Experimentally, ZnSe (P63mc) has a band gap of 2.87 eV (at 15 K, by transmission spectroscopy, on a single crystal). According to PBEsol, the (10$\bar{1}$0) face of wurtzite ZnSe [P6$_{3}$mc, hexagonal] (slab thickness = 3.4 Å) has a computed energy gap of 2.29 eV.
According to BLYP, the (010) face of FePdNi [Imm2, orthorhombic] (slab thickness = 8.8 Å) has a computed energy gap of 0.00 eV.
According to rSCAN, the (11$\bar{2}$0) face of GeSiCSn [R3m, rhombohedral] (slab thickness = 7.5 Å) has an E$_{vac}$ − E$_{VBM}$ of 4.73 eV.
According to PET-MAD-S 1.6 (machine-learned potential), IrMoO5 [Amm2] (remark: without LO-TO splitting) has a highest optical phonon frequency at Γ of 877 cm⁻¹.
At the HSE06@PBE level, the (010) surface of InGaPAs [Cm] (4.1 Å film) shows an E$_{vac}$ − E$_{VBM}$ of 5.95 eV.
Measurements on Si (Fd-3m) find a work function of 4.8 eV (single crystal, (001) face, clean 2x1 reconstructed surface, doping below 1e18 cm-3, photoemission yield spectroscopy). According to PBEsol, the (001) face of β-tin Si [I4$_{1}$/amd, tetragonal] (slab thickness = 7.2 Å) has a work function φ of 4.49 eV.
At the PBEsol level, NiCuAl$_{2}$ [P2/m, monoclinic] shows a cell parameter a of 4.276 angstrom, a b-axis lattice constant of 2.720 angstrom and a lattice parameter c of 4.671 angstrom.
According to BLYP, the (100) face of ordered NaCl$_{0.6}$Br$_{0.4}$ [C2/m, monoclinic] (slab thickness = 4.5 Å) (remark: doubtful: it includes the strain energy of another functional's geometry) has a surface formation energy of 0.14 J/m2.
At the LDA level, a (100) surface slab of CaBGeP (thickness: approx. 8 Å, indexing: ordered cell, substitution: Si for outermost Ge) shows a density of states within about 0.2 eV of the Fermi energy of 0.253 states/eV per atom.
At the MACE-MPA-0 (machine-learned potential) level, the neutral O interstitial (O$_{i}$) in ordered PbSe$_{0.5}$Te$_{0.5}$ [R$\bar{3}$m, rhombohedral] (28-atom supercell, elemental reference states) shows a formation energy of -0.74 eV.
At the PBEsol+D3(BJ) level, a C-on-N substitution (C$_{N}$) (site 1 of 2) in phenacite-type Ge$_{3}$N$_{4}$ (x_C = 6.25%) shows a computed widest gap in the density of states around E$_{F}$ of 1.134 eV and a computed energy separation between the highest filled and lowest empty states of 0.513 eV.
According to LDA, an ultrathin sheet of Sn$_{3}$GeS$_{4}$Se$_{4}$ [P3m1, trigonal] (1 monolayer) (remark: doubtful: it includes the strain energy of another functional's geometry) has a formation energy from the elements of -0.30 eV/atom.